## CrAlF$_6$ in R-3
r2SCAN+U results
K$_0$: 43 GPa

## FeMnB$_4$ in Pmc2$_1$
r²SCAN results
volume: 7.2 Å^3/atom

## Ga$_2$Se$_5$ in C2/m
HSE results
calculated bandgap energy: 1.86 eV

## SrCoAl4 in Pmma, spin-orbit: if heavy
phonons alone in r2SCAN, at 300 K results
resistivity due to phonon scattering at room temperature, calculated with the r2SCAN functional and any correction for spin-orbit interaction: 23.81 μΩ-cm
r2SCAN electron mean free path at room temperature, including any spin-orbit correction: 9.5 nm

## Bi$_2$GeS$_4$ in Pnma
r²SCAN results
formation energy per atom: -0.33 eV/atom

## Ir$_7$SnCuBi$_4$Te$_3$Se$_8$ in R3, temperature: 600, bands: hse06, doping: 19
r2SCAN's bands fitted to HSE06's (with spin-orbit coupling) results
bandgap of the input band structure (HSE06 with spin-orbit coupling, negative if the bands overlap): 0.86 eV

## NF3·HF in Cm, no spin
r2SCAN+rVV10 results
volume: 11.9 Å^3/atom

## MgZnAs2 in Pca21
G₀W₀@r2SCAN (with r2SCAN's spin-orbit coupling added) results
calculated direct bandgap E$_g$,dir (G0W0 with SOC): 1.11 eV
calculated minimum direct gap minus fundamental gap from G0W0 with spin-orbit coupling: 0.00 eV

## ordered W$_{0.75}$Mo$_{0.25}$ in Pm-3n
r2SCAN, intrinsic part, bands filled at 300 K results
r2SCAN spin Hall conductivity with spin polarization parallel to the spin current: 0 ħ/e S/cm
spin Hall conductivity σ$_{SH}$ from the r2SCAN meta-GGA: -1597 ħ/e S/cm

## Zn3ZrTi2N6 in P31m
r2SCANh results
volume: 11.1 Å^3/atom

## LuScTe2 in P-3m1
r²SCAN results
current spin polarization P (majority minus minority): 0.00 %
smallest principal value of the plasma frequency tensor: 2.86 eV
maximum plasma frequency over all directions: 3.82 eV
ρ$_{0λ}$: 20.7 10⁻¹⁶ Ω m²
resistivity–mean free path product along the most favorable axis: 14.7 10⁻¹⁶ Ω m²
ρ × λ (worst-case axis): 26.1 10⁻¹⁶ Ω m²

## Cd$_2$Cs$_4$GeSiTe$_8$ in Cc
HSE results
calculated bandgap energy: 1.33 eV

## IrNaSe$_2$ in P-3m1, temperature: 300
PET-OMat, anharmonic (SCPH), static frequency at 300 K, on a structure that the potential relaxed and DFT didn't results
static-limit frequency of the softest q = 0 optical phonon at room temperature from SCPH with a machine-learned force field: 105 cm-1

## Ag$_2$GaVO$_{10}$As$_2$ in Pna2$_1$, (010) facet
r2SCAN+rVV10 results
surface energy per unit area: 0.78 J m⁻²

## Re$_2$Cr$_3$C$_4$ in R3m, (0001) facet, spin-paired calculation
r²SCAN results
E$_{vac}$ − E$_F$: 4.48 eV

## PtPdNd$_2$O$_5$ in Pna2$_1$
r²SCAN results
crystallographic density D$_x$: 8.20 g/cc
formation energy with respect to competing phases: 130 meV/atom

## OsRu$_2$Ti$_3$P$_3$ in Pnma
r2SCAN+rVV10 results
magnetic moment: 0.00 μ_B/atom

## cubic germanium telluride in Fm-3m
r²SCAN results
volume: 26.7 Å^3/atom
experiment: volume = 27.27 Å³/atom (diffraction)

## MgGe$_4$Te$_5$ in I4
r2SCAN+rVV10 results
volume: 26.6 Å^3/atom

## FeAlB$_2$O$_6$ in R-3
r2SCAN+U, with HSE06's ε∞ results
top of the phonon spectrum at Γ with the LO–TO correction applied: 1418 cm-1

## HgSbF$_6$ in P-1
r2SCAN+rVV10 results
calculated bandgap energy: 0.38 eV

## Ga$_2$CaAs$_2$ in R-3m, (10-14) facet
r2SCAN+rVV10 results
surface energy per unit area: 0.66 J m⁻²

## Ag2ZnGeTe4 in Pc
r2SCAN+rVV10 results
shear modulus G: 17 GPa
tensile modulus: 45 GPa

## Ni$_{14}$O$_{15}$ in C2/m
r²SCAN results
formation energy per atom: -1.12 eV/atom